[LDA] trigonal RuTaCN in P3m1: cell volume per atom = 12.3 Å³/atom
[PBEsol] ZnTe in F-43m, -0.5% biaxial strain in the (110) plane: directionally averaged hole effective mass (harmonic mean) = 0.186 m_0, G_H = 24.21 GPa, isotropic Young's modulus in the Voigt–Reuss–Hill (VRH) scheme = 63.13 GPa, strain energy E_s = 0.762 meV/atom, Poisson's ratio (Voigt–Reuss–Hill average) = 0.304; vs observed: unstrained ZnTe (F-43m): hole mass 0.6 m_e (300 K), shear modulus 23.4 GPa, Poisson's ratio 0.3 (isotropic average of measured elastic constants); unstrained ZnTe (zincblende, F-43m): Young's modulus 64 GPa (isotropic polycrystal average)
[PBEsol] MoCu in P4/mmm: in-plane ρλ product = 4.744 10⁻¹⁶ Ω m², c-axis resistivity scaling figure of merit (ρ_0λ) = 12.15 10⁻¹⁶ Ω m²
[PBE] cubic Pb₃MgS₄ in Pm3̄m (remark: doubtful: it includes the strain energy of another functional's geometry): energy of mixing ΔE_mix (reference states: PbS and MgS, both in space group Fm3̄m) = 114.1 meV/atom